Simulation summary

Experiment gives YCrO3 (orthorhombic perovskite, Pnma) an ordered moment of 3 μB (for Cr, neutron diffraction). According to AM05, yttrium orthochromite (YCrO3) (Pnma) (ferromagnetic (010) planes stacked antiferromagnetically) has a largest atomic spin magnetic moment of 2.606 μB.

At the PBE+U level, EuFe6In6 (Immm) shows a largest atomic spin magnetic moment of 6.790 μB.

When MnTe (P63/mmc) is measured, the ordered moment is 4.62 μB (for Mn, at 2 K, by neutron diffraction, on a single crystal). According to HSE06, manganese monotelluride (MnTe) (P63/mmc) has a largest atomic spin magnetic moment of 4.285 μB.

In the lab, MoF3 (R-3c) shows an ordered moment of 3 μB (distorted ReO3 type, for Mo). According to r²SCAN, molybdenum(III) fluoride (MoF3) (R-3c) has a largest atomic spin magnetic moment of 2.458 μB.

At the PBE level, Na2Mn2AsSb (P4mm) (under uniaxial strain of -2.4% in the [110] direction) shows a largest atomic spin magnetic moment of 3.975 μB.

According to r²SCAN, PbFePO5 (C2/m) has a largest atomic spin magnetic moment of 4.090 μB.

According to PBE+U, In2V2O3S3 (C2) (ferromagnetic configuration) has a largest atomic spin magnetic moment of 1.878 μB.

At the r²SCAN level, YFeGe2O7 (C2/m) shows a largest atomic spin magnetic moment of 4.160 μB.

When BiMnO3 (monoclinic perovskite, C2) is measured, the ordered moment is 3.2 μB (for Mn, 20 K, neutron powder diffraction). According to PBE, bismuth manganese trioxide (BiMnO3) (R3) (remark: not the ground state) has a largest atomic spin magnetic moment of 4.573 μB.

According to PBE+U, EuPt4In2Al2 (P63/mmc) has a largest atomic spin magnetic moment of 6.690 μB.

According to HSE06, a two-dimensional (2D) nanosheet of CuBrCl has a largest atomic spin magnetic moment of 0.609 μB.

At the revPBE level, CrGa2O4 (Fd-3m) (remark: not the ground state) shows a largest atomic spin magnetic moment of 3.543 μB.

At the r²SCAN level, Fe5PO8 (C2) shows a largest atomic spin magnetic moment of 3.690 μB.

At the PBEsol level, CdNiSi2O6 (C2/c) shows a largest atomic spin magnetic moment of 1.653 μB.

According to PBE+D3(BJ), Ruddlesden–Popper Sr3Co2O5Cl2 (under uniaxial strain of +1.5% in the [110] direction) (remark: doubtful) has a largest atomic spin magnetic moment of 1.582 μB.

Experimentally, unstrained MnGa2O4 (cubic, Fd-3m) has an ordered moment of 3.6 μB (for Mn, 4.2 K). At the PBEsol level, spinel manganese gallium oxide (under uniaxial strain of +3% in the [110] direction) shows a largest atomic spin magnetic moment of 4.341 μB, a ΔE vs. the undeformed cell of 4.983 meV per atom and a uniaxial stress σ (positive in tension) of 5.098 GPa.

At the LDA+U level, Bi2FeGaO6 (R3) shows a largest atomic spin magnetic moment of 4.080 μB.

According to r²SCAN, Ni2WO6 (P42/mnm) has a largest atomic spin magnetic moment of 1.070 μB.

At the LDA level, Mn2Sb2O5 (P-3m1) shows a largest atomic spin magnetic moment of 4.276 μB.

At the PBE level, CoPb3Sb (P42/mnm) shows a largest atomic spin magnetic moment of 0.000 μB.

According to PBE+U, Li2Co3BiO8 (R-3m) has a largest atomic spin magnetic moment of 0.000 μB.

According to r²SCAN, Li2MnZrF8 (I-4) has a largest atomic spin magnetic moment of 4.650 μB.

According to PBE, cerium(III) vanadate (CeVO4) (I41/amd) (ε_biax = +1.6% in the (100) plane, all other strains zero) has a largest atomic spin magnetic moment of 0.809 μB, a ΔE vs. the undeformed cell of 5.895 meV per atom and a ⟨σ∥⟩ (tension positive) of 4.248 GPa.

According to PBE+U, Ag2MnAlF7 (Ima2) has a largest atomic spin magnetic moment of 4.680 μB.

According to r²SCAN, NaCrMn3O8 (P-1) has a largest atomic spin magnetic moment of 2.856 μB.

According to PBE+U, Tl4FeF7 (F-43m) has a largest atomic spin magnetic moment of 4.420 μB.

When NiCO3 (R-3c) is measured, the ordered moment is 1.9 μB (for Ni, at 4.5 K, by neutron diffraction, on a powder). At the PBE level, NiCO3 (R-3c) (spins alternating (10-10) planes) shows a largest atomic spin magnetic moment of 1.605 μB and an E − E(FM start) of -18.45 meV per Ni atom.

In experiments on CsMnF3 (Pm-3m), the ordered moment is 4.77 μB (for Mn, 10 K, neutron powder diffraction). According to LDA, cubic CsMnF3 (Pm-3m) (remark: not the ground state) has a largest atomic spin magnetic moment of 4.905 μB.

According to PBE+D3(BJ), TaW2ReSe8 (Pmm2) (remark: doubtful) has a largest atomic spin magnetic moment of 0.210 μB.

At the PBE+U level, EuCrPb3 (Pbcm) shows a largest atomic spin magnetic moment of 6.780 μB.

According to PBE, perovskite rubidium trifluoromanganate (Pm-3m) has a largest atomic spin magnetic moment of 4.530 μB.

At the PBE level, FeGaSn (Cmce) shows a largest atomic spin magnetic moment of 2.160 μB.